Computed values

PBEsol predicts that InAlN2 (space group P3m1) (external pressure of 6 GPa) has a volume of 12.5 Å³ per atom.

LDA gives MgCd3SeTe3 (space group P3m1) a volume of 31.1 Å³ per atom.

AM05 predicts that Ba3Ca3Bi2SbH3 (space group R32) has a volume of 28.4 Å³ per atom.

SOGGA11 gives Ti4Ni4In2BiSb (space group I-4) a volume of 18.7 Å³ per atom.

WC predicts that AgZn2InS4 (space group I-42m) has a volume of 21.9 Å³ per atom.

PBEsol gives WTiZrSnS8 (space group P-1) a volume of 21.2 Å³ per atom.

vdW-DF3-opt2 predicts that CsGaTe2 (space group P-1) has a volume of 39.7 Å³ per atom. When CsGaTe2 (C2/c) is measured, the volume is 38.40 Å³/atom (diffraction).

PBEsol gives Ag2ZnGeS3Te (space group Cm) a volume of 22.7 Å³ per atom.

PBEsol gives Hf5Zn (space group P4/mmm) a volume of 20.3 Å³ per atom.

PET-OMAD-S (machine-learned potential) gives Zr2Ta2SiGe (space group Imma) ((001) in-plane biaxial strain of +2%) a volume of 18.5 Å³ per atom.

HSE06+D3(BJ) predicts that MgHg2Cl6 (space group C2/m) has a volume of 24.1 Å³ per atom.

BLYP predicts that SrBiAsO6 (space group P312) (+2.4% biaxial strain in the (0001) plane) has a volume of 15.8 Å³ per atom.

HSE06+D3(BJ) predicts that Ta2Se (space group P4/nmm) has a volume of 17.3 Å³ per atom. Experiment gives it a volume of 18.67 Å³/atom (diffraction).

optB88-vdW predicts that NaAgAu2Se2 (space group C2/m) has a volume of 26.3 Å³ per atom.

r2SCAN predicts that bismuth copper oxysulfide (space group P4/nmm) has a volume of 16.0 Å³ per atom.

WC gives BaMg2PAs (space group P3m1) a volume of 25.6 Å³ per atom.

HSE06 gives PdAu2Zn2 (space group R-3m) ((0001) in-plane biaxial strain of -0.5%) a volume of 15.6 Å³ per atom.

PBEsol predicts that Mg2CdZnO4 (space group Cm) ((001) in-plane biaxial strain of +0.5%) has a volume of 12.9 Å³ per atom.

WC predicts that MgZnPb2As4 (space group I-4) has a volume of 27.6 Å³ per atom.

HSE06 predicts that Cu4S3O (space group I-42m) has a volume of 16.0 Å³ per atom.

PET-OMat-S (machine-learned potential) gives Cd3SSe2 (space group I-4m2) a volume of 28.6 Å³ per atom.

HSE06+D3(BJ) predicts that Ba2TeBr2 (space group R-3m) has a volume of 39.9 Å³ per atom.

r2SCAN predicts that Pb3Hg3S4Se2 (space group P3m1) has a volume of 31.7 Å³ per atom.

optB88-vdW predicts that Mn3Rh (space group Pm-3m) ((001) in-plane biaxial strain of +2.25%) has a volume of 11.8 Å³ per atom.

OFR2 gives TaIr2Cu (space group I4/mmm) ((001) in-plane biaxial strain of -0.8%) a volume of 14.3 Å³ per atom.

r2SCAN gives MgHf2Au3 (space group P4/mmm) (external pressure of 2.5 GPa) a volume of 18.3 Å³ per atom.

r2SCAN predicts that Mg3CdZn4Se8 (space group P3m1) has a volume of 24.8 Å³ per atom.

PET-OMAD-S+D3(BJ) (machine-learned potential) gives HfSSe (space group P3m1) a volume of 21.3 Å³ per atom.

BEEF-vdW predicts that MgTiPd2 (space group Fm-3m) has a volume of 16.3 Å³ per atom.

SevenNet-0 (machine-learned potential) predicts that Ca2SnS4 (space group Pbam) has a volume of 23.3 Å³ per atom.

vdW-DF-cx predicts that ScAlN2 (space group R-3m) (external pressure of 7.5 GPa) has a volume of 9.6 Å³ per atom.

PBEsol gives AlB2-type zirconium diboride (space group P6/mmm) a volume of 10.1 Å³ per atom. When ZrB2 (P6/mmm) is measured, the volume is 10.18 Å³/atom (diffraction).